TaTi3C2 (Pm); PET-OMat-S (machine-learned potential); bulk modulus 155 GPa
Mg3CdS4 (R-3m); DFT-LDA; computed band gap 1.63 eV
tetragonal Ag<sub>2</sub>Au<sub>3</sub>Zn (P4/mmm), on the lattice of Ag2Pd3Zn; HSE06 hybrid DFT (remark: without LO-TO splitting); highest zone-center phonon frequency 199 cm⁻¹
tetragonal TiAuIn<sub>2</sub> (P4/mmm), -3.6% uniaxial strain along [001], other dimensions held; PBEsol+DMFT; largest lasting moment of a d shell in the paramagnet 0.244 μB; largest instantaneous moment of a d shell 1.709 μB; mass enhancement of the quasiparticles 1.217
InAl2PBi2 (P3m1); DFT-LDA; density of states within about 0.2 eV of the Fermi level 0.157 states/eV per atom
BaPbWO6 (P312); GGA-PBEsol; static dielectric constant 26.3
monoclinic Ag<sub>2</sub>GeS<sub>3</sub> (Cc), -0.5% biaxial strain in the (010) plane; r2SCAN meta-GGA (remark: without LO-TO splitting); highest zone-center phonon frequency 416 cm⁻¹
tetragonal MoRuAu (I4mm); r2SCAN meta-GGA; formation energy 0.23 eV per atom
cubic Ca<sub>8</sub>N<sub>4</sub>Se (F-43m); GGA-PBEsol (remark: doubtful); static dielectric constant 18.3
rhombohedral KBr<sub>2</sub>Cl (R-3m); HSE06 hybrid DFT; volume 46.8 Å³ per atom
hexagonal Pt<sub>5</sub>In (P-62m), +1.6% biaxial strain in the (0001) plane, other dimensions held; r2SCAN meta-GGA; mean distance to the nearest neighbour 2.822 Å; shortest distance from Pt to its first shell of neighbours 2.802 Å; longest distance from Pt to its first shell of neighbours 2.983 Å
HfTaB4 (P6/mmm); r2SCAN meta-GGA; resistivity from phonons at 300 K (in the basal plane) 6.075 μΩ cm; resistivity from phonons at 300 K (along c) 7.255 μΩ cm; electron-phonon coupling constant λ 0.397; electrons' mean free path at 300 K 14.81 nm
orthorhombic Al<sub>4</sub>NP<sub>3</sub> (Amm2), +1.5% biaxial strain in the (001) plane; r2SCAN meta-GGA; volume 17.8 Å³ per atom
orthorhombic ordered In<sub>0.8</sub>Al<sub>0.2</sub>P<sub>0.8</sub>As<sub>0.2</sub> (Imm2), +3% biaxial strain in the (010) plane; HSE06 hybrid DFT; longest distance from Al to its first shell of neighbours 2.489 Å; strain normal to the (010) plane -1.745 %
monoclinic Ga<sub>2</sub>O<sub>3</sub>, -1.5% biaxial strain in the (001) plane; GFN1-xTB (tight binding); volume 10.9 Å³ per atom [lab value: unstrained Ga2O3 (C2/m): volume = 10.44 Å³/atom (273 K, diffraction)]
delta-WN; DFT-LDA; computed band gap 0.00 eV
Nb2V3Al (R-3m); r2SCAN meta-GGA; lattice constant a 4.907 Å; lattice constant c 13.13 Å; density 6.652 g/cm³; mean distance to the nearest neighbour 2.623 Å; shortest distance from Nb to its first shell of neighbours 2.884 Å; longest distance from Nb to its first shell of neighbours 3.296 Å
cubic ScMnFe<sub>4</sub> (F-43m); GGA-PBEsol; bulk modulus 174 GPa
orthorhombic AgCuIn<sub>2</sub> (Amm2); r²SCAN+SOC (remark: doubtful); mean Fermi velocity 11.94 10⁵ m/s
rhombohedral NaYIn<sub>2</sub>Br<sub>6</sub> (R3), +1.8% shear strain between [0001] and [11-20]; HISS; computed band gap 4.56 eV
hexagonal Ti<sub>4</sub>AlC<sub>2</sub>S (P-6m2); r2SCAN meta-GGA; density of states within about 0.2 eV of the Fermi level 0.266 states/eV per atom
HfPt2Au (I4/mmm), +1% biaxial strain in the (001) plane; DFT-LDA; density of states within about 0.2 eV of the Fermi level 0.281 states/eV per atom; mean Fermi velocity 6.934 10⁵ m/s; energy relative to the unstrained cell 2.766 meV/atom; mean in-plane stress, positive in tension 2.898 GPa
Cd2Zn3Te5 (I-4m2), +1.2% shear strain between [100] and [001]; HSE06 hybrid DFT (remark: without LO-TO splitting); highest zone-center phonon frequency 191 cm⁻¹
orthorhombic ZrSi<sub>2</sub>C<sub>3</sub> (Imm2); GGA-PBEsol; volume 12.0 Å³ per atom
ecandrewsite (ZnTiO<sub>3</sub>), +1.2% biaxial strain in the (0001) plane; rigid-ion Morse (force field); energy relative to the unstrained cell 3.788 meV/atom; mean in-plane stress, positive in tension 4.798 GPa
orthorhombic CaAu (Cmcm); DFT-LDA; density of states within about 0.2 eV of the Fermi level 0.583 states/eV per atom; mean Fermi velocity 5.242 10⁵ m/s
cubic LaFeF<sub>6</sub> (Fm-3m), -0.8% biaxial strain in the (110) plane; CAM-B3LYP; lowest optical phonon at the zone centre (negative if imaginary) -32.57 cm⁻¹
rhombohedral SrZnAsI (R-3m); PET-OMat-S+D3(BJ) (machine-learned potential); shear modulus (Hill average) 15.26 GPa; Young's modulus (Hill average) 38.64 GPa; elastic constant C11 62.43 GPa; elastic constant C12 18.82 GPa; elastic constant C13 12.01 GPa; elastic constant C33 43.10 GPa
orthorhombic Nb<sub>3</sub>B<sub>4</sub> (Immm), +1.5% shear strain between [010] and [001]; PET-OMat-S (machine-learned potential); energy relative to the unstrained cell 1.640 meV/atom; shear stress 3.286 GPa
tetragonal ordered RbGa<sub>0.5</sub>Al<sub>0.5</sub>O<sub>2</sub> (I-4); HSE06+BSE; binding energy of the lowest direct exciton 0.638 eV; refractive index at 589 nm with excitons 1.792
tetragonal Ir<sub>2</sub>Ag (I4/mmm); optB88-vdW; volume 15.7 Å³ per atom
Ti3AuN (Pm-3m), +2% biaxial strain in the (001) plane; GGA-PBEsol; density of states within about 0.2 eV of the Fermi level 0.910 states/eV per atom; spin polarisation near the Fermi level 22.29 %; largest spin moment on one atom 0.188 μB; energy relative to the unstrained cell 10.71 meV/atom; mean in-plane stress, positive in tension 6.616 GPa